Computed values

MnBaSb<sub>2</sub> (space group I4/mmm, No. 139) by PBE → volume 30.7 Å³ per atom; vs experiment: volume 31.22 Å³/atom (diffraction)
Ti3NiSi4 (space group Pm) by PET-OMat-S (machine-learned potential) → volume 14.2 Å³ per atom
Sr<sub>2</sub>SCl<sub>2</sub> (space group Ibam, No. 72) by LDA (remark: doubtful: it relaxed to a cell whose proportions differ from the given one's by over 8%) → volume 29.0 Å³ per atom
AlGaSc<sub>2</sub>O<sub>6</sub> (space group Cm, No. 8), under uniaxial strain of +0.75% in the [100] direction by PBEsol → volume 11.0 Å³ per atom